DFT results

Calculations on LiNiSSe (space group P3m1) with PBEsol yield a lattice constant a of 3.462 Å, a c lattice constant of 5.876 Å, a density of 4.810 g/cm3, an average distance from each atom to its closest neighbor of 2.384 Å and a smallest interatomic separation of 2.312 Å. With PBE+D3(BJ), we obtain for TaWMo2S8 (space group Pmm2) a lattice constant a of 3.192 Å, a b-axis lattice constant of 11.96 Å and a c lattice constant of 5.532 Å. With PBE, we obtain for a two-dimensional crystal of Mo3Se2S4 a lattice constant a of 5.584 Å and a z_max − z_min of the atomic positions of 3.451 Å. Calculations on MoReS2Te2 (space group Imm2) with r²SCAN yield a lattice constant a of 7.026 Å, a b-axis lattice constant of 7.350 Å and a c lattice constant of 10.31 Å. Calculations on Ag replacing Au (Ag_Au) in AuLi3 (space group Fm-3m) (1 in every 8 substituted) with PBE yield a lattice constant a of 6.336 Å, an avg. dopant–NN distance (8 neighbors) of 2.780 Å and a volumetric strain based on volume per atom of 0.831 %. Calculations on W substituting for Mo in TiMoCN (space group P3m1) (1 in 9) with r²SCAN yield a lattice constant a of 2.967 Å, a c lattice constant of 5.434 Å, an avg. dopant–NN distance (6 neighbors) of 2.193 Å and a volumetric strain based on volume per atom of 0.527 %. With PBEsol, we obtain for Tl2CO (space group P3m1) a lattice constant a of 3.770 Å and a c lattice constant of 5.911 Å. With PBE, we obtain for F replacing O (F_O) (next to 1 Zr) in lead zirconate titanate 50/50 (Pb2ZrTiO6) (space group P4mm) (1 in every 24 substituted) a lattice constant a of 4.049 Å, a c lattice constant of 8.680 Å, a mean nearest-neighbor distance d_NN of the dopant site of 2.096 Å and a volumetric strain based on volume per atom of -1.315 %. Calculations on orthorhombic nickel monogermanide (space group Pnma) with PBEsol yield a lattice constant a of 5.316 Å, a b-axis lattice constant of 3.440 Å and a c lattice constant of 5.734 Å. When it is measured, a = 5.381, b = 3.428, c = 5.811 Å (on the paper's own axes). With PBEsol, we obtain for NaCoO2 (space group Pmmn) a lattice constant a of 2.829 Å, a b-axis lattice constant of 4.301 Å, a c lattice constant of 6.277 Å, a density of 4.954 g/cm3, an average distance from each atom to its closest neighbor of 1.954 Å and a smallest interatomic separation of 1.866 Å. Calculations on Sn replacing In (Sn_In) in InGaAl2O6 (space group R3) (1 in every 4 substituted) with PBEsol yield a lattice constant a of 5.024 Å, a c lattice constant of 13.59 Å, an avg. dopant–NN distance (6 neighbors) of 2.208 Å and a volumetric strain based on volume per atom of 0.828 %. Calculations on HfZrTa2Te8 (space group P2/m) with PBE+D3(BJ) yield a lattice constant a of 6.498 Å, a b-axis lattice constant of 3.744 Å, a c lattice constant of 13.18 Å, a density of 8.558 g/cm3, an average distance from each atom to its closest neighbor of 2.829 Å and an angle between the a and c axes of the conventional cell of 90.14 deg. With PBEsol, we obtain for Al substituting for Zn in Cu2ZnGeSe4 (space group I-4) (1 in 4) a lattice constant a of 5.601 Å, a c lattice constant of 11.08 Å, an avg. dopant–NN distance (4 neighbors) of 2.429 Å and a volumetric strain based on volume per atom of 1.006 %. With PBE, we obtain for B31 manganese monophosphide a lattice constant a of 5.186 Å, a b-axis lattice constant of 3.154 Å, a c lattice constant of 5.841 Å, a density of 5.971 g/cm3, an average distance from each atom to its closest neighbor of 2.262 Å and a smallest interatomic separation of 2.262 Å. Measurements on it find a = 5.91 Å (oP8, on the paper's own axes) and a density of 5.706 g/cm³ (X-ray). Calculations on a (11-20)-oriented film of BaSrO2 (slab thickness ca. 8 Å, Miller indices {110} referred to the underlying cubic lattice) with PBE yield a lattice constant a of 6.585 Å, a b-axis lattice constant of 6.613 Å, an average distance from each atom to its closest neighbor of 2.404 Å and a z_max − z_min of the atomic positions of 5.881 Å. Calculations on Ru2GeSi (space group P21) with PBEsol yield a lattice constant a of 4.755 Å, a b-axis lattice constant of 4.763 Å, a c lattice constant of 4.770 Å, a density of 9.311 g/cm3, an average distance from each atom to its closest neighbor of 2.412 Å and an angle between the a and c axes of the conventional cell of 90.95 deg. With PBEsol, we obtain for Sn replacing Ge (Sn_Ge) in B20 cobalt monogermanide (1 in every 16 substituted) a lattice constant a of 4.596 Å, an avg. dopant–NN distance (13 neighbors) of 2.699 Å and a volumetric strain based on volume per atom of 1.811 %. With PBEsol, we obtain for Cs3Rb3Cl3IBr2 (space group Cmm2) a lattice constant a of 5.816 Å, a b-axis lattice constant of 17.47 Å and a c lattice constant of 8.279 Å. With PBEsol, we obtain for Zn replacing Al (Zn_Al) (4-fold site) in Ni2Al5 (space group I4/mmm) (x_Zn = 10%) a lattice constant a of 2.803 Å, a c lattice constant of 24.25 Å, an avg. dopant–NN distance (4 neighbors) of 2.533 Å and a volumetric strain based on volume per atom of -0.693 %. With PBEsol, we obtain for Na2CdPb (space group F-43m) a lattice constant a of 7.344 Å. Experiment gives it a = 7.39 Å (diffraction). Calculations on P replacing Se (P_Se) (site 3 of 3) in Pb6SSe5 (space group C2/m) (x_P = 10%) with PBE yield a lattice constant a of 22.67 Å, a b-axis lattice constant of 4.341 Å, a c lattice constant of 7.497 Å, an avg. dopant–NN distance (6 neighbors) of 2.951 Å and a volumetric strain based on volume per atom of -1.817 %. With PBE, we obtain for Mg5ZnO6 (space group C2/m) a lattice constant a of 13.13 Å, a b-axis lattice constant of 3.017 Å, a c lattice constant of 6.028 Å, a density of 4.043 g/cm3, an average distance from each atom to its closest neighbor of 2.121 Å and an angle between the a and c axes of the conventional cell of 103.3 deg. With PBE, we obtain for Ti replacing Al (Ti_Al) in GaAlAsSb (space group Pmm2) (12.5% Ti-doped, -3% (001) epitaxial strain ({001} in tetragonal indexing)) a lattice constant a of 4.103 Å, a b-axis lattice constant of 4.110 Å, a c lattice constant of 6.185 Å, an avg. dopant–NN distance (4 neighbors) of 2.599 Å and a volumetric strain based on volume per atom of 0.747 %. Calculations on Ti2PtNiSi2 (space group Pmn21) with r²SCAN yield a lattice constant a of 3.717 Å, a b-axis lattice constant of 6.240 Å and a c lattice constant of 7.193 Å.